SrCaICl<sub>3</sub> [R3m] by HSE06 hybrid DFT -> calculated E<sub>g</sub>^dir 5.425 eV
In2O3 [C2/m], -1.5% uniaxial strain along [100] by PBE0 -> calculated E<sub>g</sub>^dir 2.945 eV, E(ε) − E(0) 0.827 meV per atom, uniaxial stress (tension positive) -1.427 GPa; vs experimental value: unstrained In2O3 (cubic bixbyite, Ia-3): band gap = 2.7 eV (single crystal, photoemission)
AlSBr [C2/m] by rVV10 -> calculated E<sub>g</sub>^dir 3.036 eV
GaAlWO6 [P-31c] by HISS -> calculated E<sub>g</sub>^dir 4.870 eV
AlBPSb [P3m1], (0001) in-plane biaxial strain of -1% by DFT-LDA -> calculated E<sub>g</sub>^dir 1.381 eV
SrSO4 [I41/amd] by DFT (PBEsol) -> calculated E<sub>g</sub>^dir 5.674 eV
lead(II,IV) oxide (Pb<sub>3</sub>O<sub>4</sub>) [Pbam] by M06-SX -> calculated E<sub>g</sub>^dir 2.775 eV
SnHgAg<sub>2</sub>S<sub>3</sub>Te [Cm] by HSE06 hybrid DFT -> calculated E<sub>g</sub>^dir 0.674 eV
CuYSTe [R-3m] by HSE12 -> calculated E<sub>g</sub>^dir 2.524 eV, harmonic average of the effective mass of holes over crystal directions 0.447 mₑ, elastic stiffness c11 95.10 GPa, elastic stiffness c12 55.86 GPa, elastic stiffness c13 45.41 GPa, elastic stiffness c33 103.4 GPa
silver aluminate (AgAlO<sub>2</sub>) [P6<sub>3</sub>/mmc], (11-20) in-plane biaxial strain of -1.5% by WC -> calculated E<sub>g</sub>^dir 2.733 eV
monoclinic barium bismuthate [C2/m], (001) in-plane biaxial strain of -2% by r2SCAN meta-GGA -> calculated E<sub>g</sub>^dir 1.283 eV
Al<sub>4</sub>Cr [Im-3m] by HISS -> calculated E<sub>g</sub>^dir 0.322 eV
sodium diselenide (NaSe) [Cmce] by B3LYP -> calculated E<sub>g</sub>^dir 2.436 eV
ZnCdBe<sub>2</sub>O<sub>4</sub> [P3m1] by DFT (PBEsol) -> calculated E<sub>g</sub>^dir 0.423 eV
ZnMg<sub>3</sub>Cd<sub>2</sub>O<sub>6</sub> [P1] by r2SCAN0 -> calculated E<sub>g</sub>^dir 3.826 eV
AuSr<sub>2</sub>As [R-3m] by HSE06 hybrid DFT -> calculated E<sub>g</sub>^dir 0.914 eV